Computed values

| crystal | space group | case | functional | remark | result | observed |
|---|---|---|---|---|---|---|
| RuRh$_{2}$Ga$_{3}$ | P4/mmm, No. 123 | - | rSCAN | - | mean density of states in a window of roughly ±0.2 eV centred on E$_{F}$ 0.270 states/eV per atom | - |
| AlHfPtPd | F$\bar{4}$3m, No. 216 | - | r²SCAN | - | E$_{form}$ -1.00 eV atom⁻¹ | - |
| AuBiW$_{2}$O$_{8}$ | I$\bar{4}$, No. 82 | - | r²SCAN | doubtful: two programs disagree under PBEsol | m$_{e}$* 1.11 m_0 | - |
| BaAs3 | C2/m | - | r²SCAN | - | theoretical band gap E$_{g}$ 0.00 eV | - |
| ordered Ga$_{0.6}$Al$_{0.4}$As | I$\bar{4}$m2, No. 119 | on the lattice of Ga3Al2P5 | mTASK | - | theoretical band gap E$_{g}$ 2.35 eV | Ga0.6Al0.4As (alloy, F-43m): band gap 1.92 eV (film, 296 K, band-edge photoluminescence peak energy, composition by AES) |
| Hg5S2Se3 | Imm2 | - | PET-MAD-S 1.6 (machine-learned potential) | - | E$_{form}$ -0.24 eV atom⁻¹ | - |
| ordered PbS$_{0.2}$Te$_{0.8}$ | R3m, No. 160 | - | r2SCAN+rVV10 | - | average volume per atom 41.7 Å3/atom | - |
| Ag$_{2}$AcLaSe$_{4}$ | P2/m, No. 10 | - | HSE06 | - | theoretical direct band gap 2.879 eV; Hill-averaged shear modulus G$_{H}$ 10.47 GPa; Young's modulus E in the Hill approximation 29.34 GPa; VRH Poisson's ratio 0.401; polycrystalline P-wave velocity 3.033 km s⁻¹; polycrystalline transverse sound velocity 1.233 km s⁻¹ | - |
| TiO$_{3}$ | Cmcm, No. 63 | - | rev-vdW-DF2 | doubtful | m$_{e}$* 3.04 m_0 | - |
| YHfPt$_{4}$Zn$_{2}$ | P$\bar{6}$m2, No. 187 | - | HSE06 | - | mean density of states in a window of roughly ±0.2 eV centred on E$_{F}$ 0.323 states/eV per atom | - |
| NbPt$_{2}$ | Immm, No. 71 | -1.6% biaxial strain in the (001) plane | rVV10 | - | mean density of states in a window of roughly ±0.2 eV centred on E$_{F}$ 0.555 states/eV per atom; average band velocity magnitude at E$_{F}$ 6.028 10⁵ m/s; total energy per atom referenced to zero strain 11.86 meV per atom; ⟨σ$_{∥}$⟩ (tension positive) -7.164 GPa | - |
| Cs$_{3}$LuBrCl$_{5}$ | P1, No. 1 | - | r²SCAN | - | E$_{form}$ -2.42 eV atom⁻¹ | - |
| B35 FeGe | - | -3.6% uniaxial strain along [1-100] | HSE06 | - | mean density of states in a window of roughly ±0.2 eV centred on E$_{F}$ 0.301 states/eV per atom; spin polarisation near the Fermi level -6.88 %; maximum spin magnetic moment on a single atom 2.890 μB; total energy per atom referenced to zero strain 12.92 meV per atom; uniaxial stress σ (positive in tension) -7.516 GPa | unstrained FeGe (B35-type hexagonal kagome (CoSn type), P6/mmm): ordered moment 1.5 μB (single crystal, for Fe, neutron scattering) |
| Mn$_{3}$Fe$_{5}$ | R32, No. 155 | - | SevenNet-l3i5 (machine-learned potential) | doubtful: it relaxed to a cell whose proportions differ from the given one's by over 8% | polycrystalline transverse sound velocity 3.131 km s⁻¹; θ$_{D}$ from elastic constants 461.4 K | - |
| LaPbSbO$_{6}$ | P312, No. 149 | +2% biaxial strain in the (11-20) plane, other dimensions held | HSE06 | - | theoretical band gap E$_{g}$ 3.49 eV | - |
| Na$_{4}$ZnP$_{2}$ | R$\bar{3}$m, No. 166 | - | DD-RSH-CAM | - | theoretical band gap E$_{g}$ 2.02 eV | - |
| Cu$_{7}$P | Fm$\bar{3}$m, No. 225 | - | GFN1-xTB (tight binding) | - | Hill-averaged shear modulus G$_{H}$ 18.06 GPa; Young's modulus E in the Hill approximation 50.80 GPa; C$_{11}$ 103.3 GPa; C$_{12}$ 84.19 GPa; C$_{44}$ 27.62 GPa; VRH Poisson's ratio 0.406 | - |
| CuAu-ordered GaAs$_{0.5}$P$_{0.5}$ | - | 1 + 1 superlattice | PET-OMat-S (machine-learned potential) | - | κ$_{l}$,avg (300 K) 33.22 W/m-K; in-plane (⊥ c) lattice thermal conductivity at 300 K 34.57 W/m-K; lattice thermal conductivity κ$_{L}$ along c at 300 K 30.50 W/m-K; lattice thermal conductivity (κ$_{xx}$ + κ$_{yy}$ + κ$_{zz}$)/3 at 300 K with one isotope per element 34.00 W/m-K | GaAs0.5P0.5 (alloy, F-43m): thermal conductivity 0.14 W/(cm K) (polycrystal, 273 K, Te-, Se- or Si-doped, n = 2-4e18 cm-3) |
| BaMgGa3 | I-4m2 | - | HISS | - | bulk elastic modulus 47 GPa | - |
| InPO$_{4}$ | I4$_{1}$/amd, No. 141 | - | HSE06 | - | theoretical band gap E$_{g}$ 5.17 eV | InPO4 (Cmcm): band gap 3.8 eV |
| ordered SrS$_{0.2}$Se$_{0.8}$ | I4/mmm, No. 139 | - | MACE-MPA-0 (machine-learned potential) | - | lowest Γ-point phonon frequency excluding acoustic modes (imaginary reported as negative) 44.47 cm^-1 | - |
| YSbV$_{2}$O$_{8}$ | I$\bar{4}$m2, No. 119 | - | r²SCAN | - | average volume per atom 13.4 Å3/atom | - |
| MnCo | Pmma, No. 51 | +1% biaxial strain in the (001) plane | HSEsol | - | mean density of states in a window of roughly ±0.2 eV centred on E$_{F}$ 0.426 states/eV per atom; average band velocity magnitude at E$_{F}$ 5.740 10⁵ m/s; total energy per atom referenced to zero strain 4.378 meV per atom; ⟨σ$_{∥}$⟩ (tension positive) 7.092 GPa | - |
| Pb2GeSn | P3m1 | -0.8% biaxial strain in the (0001) plane | PBEsol | - | lowest Γ-point phonon frequency excluding acoustic modes (imaginary reported as negative) 17.92 cm^-1 | - |
| K2AlTlTe4 | I-42m | - | r²SCAN | doubtful | one-third of the trace of the high-frequency dielectric tensor 7.128; directionally averaged long-wavelength refractive index 2.670 | - |
| CaPbF$_{6}$ | R$\bar{3}$, No. 148 | - | PBEsol | doubtful: it relaxed to a cell whose proportions differ from the given one's by over 8% | m$_{e}$* 1.02 m_0 | - |
| BaCu$_{3}$In | I4mm, No. 107 | - | r²SCAN | - | E$_{form}$ -0.04 eV atom⁻¹ | - |
| Al$_{2}$Se$_{5}$ | I4/m, No. 87 | +2% uniaxial strain along [100] | GW (G0W0 from HSE06) | - | theoretical direct band gap 2.929 eV | - |
| In$_{2}$Ga$_{2}$SeS$_{2}$Te | Cm, No. 8 | - | rVV10 | doubtful: the gap is so narrow that the bands may be inverted | m$_{e}$* 0.08 m_0 | - |
| Zn$_{5}$S$_{2}$Se$_{2}$Te | R3m, No. 160 | - | HSE06 | - | theoretical band gap E$_{g}$ 1.29 eV | - |
| MgZnSiO$_{4}$ | Cmc2$_{1}$, No. 36 | - | SevenNet-0+D3(BJ) (machine-learned potential) | - | E$_{form}$ -2.35 eV atom⁻¹ | - |
| Pt4S3Se5 | P3m1 | +2% biaxial strain in the (0001) plane | r2SCAN+D3(BJ) | without LO-TO splitting | highest phonon wavenumber at q = 0 (without LO–TO splitting) 311 cm^-1 | - |